Simulation summary

Within HSE, BaLaCuS₃ (P2₁/m) is found to have a lattice constant a of 8.800 Å, a lattice constant b of 4.122 Å, a lattice constant c of 8.900 Å, a density of 4.591 g/cm³, a mean distance to the nearest neighbour of 2.666 Å and a β of the conventional cell of 102.3 °.

Within r²SCAN, BaZrAs2 (P63/mmc) is found to have a lattice constant a of 4.088 Å, a lattice constant c of 14.82 Å, a density of 5.860 g/cm³, a mean distance to the nearest neighbour of 2.901 Å and a mean distance from Ba to its 6 nearest neighbours of 3.242 Å.

In experiments on ScCuO2 (P63/mmc), a = 3.216, c = 11.409 Å (11 K, diffraction). Within r²SCAN, hexagonal delafossite ScCuO₂ is found to have a lattice constant a of 3.225 Å, a lattice constant c of 11.39 Å, a density of 4.548 g/cm³, a mean distance to the nearest neighbour of 1.902 Å and a mean distance from Sc to its 6 nearest neighbours of 2.123 Å.

Within r²SCAN, CaCo2SiGe (I4mm) is found to have a lattice constant a of 3.902 Å, a lattice constant c of 10.09 Å, a density of 5.594 g/cm³, a mean distance to the nearest neighbour of 2.419 Å and a mean distance from Co to its 4 nearest neighbours of 2.280 Å.

Within r²SCAN, Mg₂CoRhGa₃ (P2/m) (2 + 2 superlattice) (remark: doubtful) is found to have a lattice constant a of 6.806 Å and a β of the conventional cell of 110.3 °.

Mo3Mg (Pm-3n) was studied in r²SCAN, where its lattice constant a equals 5.015 Å, its density equals 8.217 g/cm³, its mean distance to the nearest neighbour equals 2.582 Å and its mean distance from Mg to its 12 nearest neighbours equals 2.804 Å.

As measured, AgInSe2 (chalcopyrite, I-42d) has a density of 5.81 g/cm³ (X-ray). Within r²SCAN, AgInSe₂ (silver indium selenide) (Pmn2₁) is found to have a lattice constant a of 4.334 Å, a lattice constant b of 8.635 Å, a lattice constant c of 6.069 Å, a density of 5.566 g/cm³, a mean distance to the nearest neighbour of 2.569 Å and a mean distance from In to its 4 nearest neighbours of 2.642 Å.

Within r²SCAN, K₂NbCl₂Br₄ (C2/m) is found to have a lattice constant a of 12.27 Å, a lattice constant b of 7.435 Å, a lattice constant c of 7.547 Å, a density of 3.424 g/cm³, a mean distance to the nearest neighbour of 2.667 Å and a β of the conventional cell of 127.7 °.

Ca₄NiCo₃ (Pmm2) was studied in GGA-PBEsol, where its lattice constant a equals 3.938 Å, its lattice constant b equals 4.288 Å, its lattice constant c equals 10.04 Å, its density equals 3.876 g/cm³, its mean distance to the nearest neighbour equals 2.513 Å and its mean distance from Ca to its 7 nearest neighbours equals 3.021 Å.

Within r²SCAN, CrRh5 (P4/mmm) is found to have a lattice constant a of 2.669 Å, a lattice constant c of 11.27 Å, a density of 11.72 g/cm³, a mean distance to the nearest neighbour of 2.617 Å and a mean distance from Rh to its 12 nearest neighbours of 2.679 Å.

CsAuHgTeSe (Aem2) (1 + 1 superlattice) was studied in HSE (remark: doubtful: two programs disagree under PBEsol), where its lattice constant a equals 6.958 Å.

Within r²SCAN, SrZnIn₂Sn (I4mm) is found to have a lattice constant a of 4.785 Å, a lattice constant c of 11.62 Å, a density of 6.260 g/cm³, a mean distance to the nearest neighbour of 2.863 Å and a mean distance from Sn to its nearest neighbour of 2.625 Å.

Ta2Al3 (C2/m) was studied in r²SCAN, where its lattice constant a equals 9.377 Å, its lattice constant b equals 3.676 Å, its lattice constant c equals 6.466 Å, its density equals 8.964 g/cm³, its mean distance to the nearest neighbour equals 2.728 Å and its β of the conventional cell equals 132.6 °.

Within GGA-PBEsol, ZrPt₂Ga (P6₃/mmc) is found to have a lattice constant a of 4.274 Å, a lattice constant c of 8.563 Å, a density of 13.51 g/cm³, a mean distance to the nearest neighbour of 2.642 Å and a mean distance from Zr to its 14 nearest neighbours of 3.027 Å.

Experiment gives Zr2Si (I4/mcm) a = 6.612 Å (tetragonal) and a density of 5.99 g/cm³. Zr₂Si (dizirconium silicide) (I4/mcm) was studied in r²SCAN, where its lattice constant a equals 6.628 Å, its lattice constant c equals 5.299 Å, its density equals 6.007 g/cm³, its mean distance to the nearest neighbour equals 2.768 Å and its mean distance from Si to its 10 nearest neighbours equals 2.792 Å.

BaSr₂TeS₂ (Cc) was studied in HSE, where its lattice constant a equals 7.842 Å, its lattice constant b equals 13.62 Å, its lattice constant c equals 7.806 Å, its density equals 4.263 g/cm³, its mean distance to the nearest neighbour equals 3.065 Å and its β of the conventional cell equals 109.5 °.

In experiments on Sn (I41/amd), a = 5.831, c = 3.182 Å (beta, tetragonal). Within r²SCAN, white tin (tin) (remark: doubtful: the k-mesh, or the interpolation on it, may be too coarse) is found to have a lattice constant a of 5.875 Å and a lattice constant c of 3.195 Å.

Within HSE06+D3, YTaS₄ (P2/m) is found to have a lattice constant a of 5.921 Å, a lattice constant b of 3.639 Å, a lattice constant c of 6.524 Å, a density of 4.704 g/cm³, a mean distance to the nearest neighbour of 2.479 Å and a β of the conventional cell of 91.08 °.

Within r²SCAN, Lu₂SbBi (R-3m) is found to have a lattice constant a of 4.338 Å, a lattice constant c of 21.28 Å, a density of 9.779 g/cm³, a mean distance to the nearest neighbour of 3.057 Å and a mean distance from Bi to its 6 nearest neighbours of 3.092 Å.

Within r²SCAN, Li₄Ag (I4/m) (remark: doubtful) is found to have a lattice constant a of 6.383 Å, a lattice constant c of 4.152 Å and a mean distance from Li to its 12 nearest neighbours of 2.888 Å.

Gd₃GaO (Pm-3m) was studied in GGA-PBEsol, where its lattice constant a equals 4.699 Å, its density equals 8.920 g/cm³, its mean distance to the nearest neighbour equals 2.544 Å and its mean distance from Ga to its 12 nearest neighbours equals 3.323 Å.

Within r²SCAN, KAlO₂ (potassium aluminate) (P6₃/mmc) is found to have a lattice constant a of 2.933 Å, a lattice constant c of 11.96 Å, a density of 3.655 g/cm³, a mean distance to the nearest neighbour of 2.125 Å and a mean distance from K to its 12 nearest neighbours of 2.780 Å.

A sheet of Ni₃GeTe₂ (two layers, turned 180°, Te over Ge) was studied in r²SCAN+D3(BJ), where its lattice constant a equals 3.900 Å, its mean distance to the nearest neighbour equals 2.459 Å, its height between the outermost atoms equals 13.28 Å and its spacing of the two layers' centres equals 8.140 Å.

In experiments on WTe2 (orthorhombic, Pmn21), the density is 9.44 g/cm³. Within r²SCAN+rVV10, 2H-tungsten ditelluride is found to have a lattice constant a of 3.545 Å, a lattice constant c of 14.24 Å, a density of 9.408 g/cm³, a mean distance to the nearest neighbour of 2.726 Å and a mean distance from W to its 6 nearest neighbours of 2.726 Å.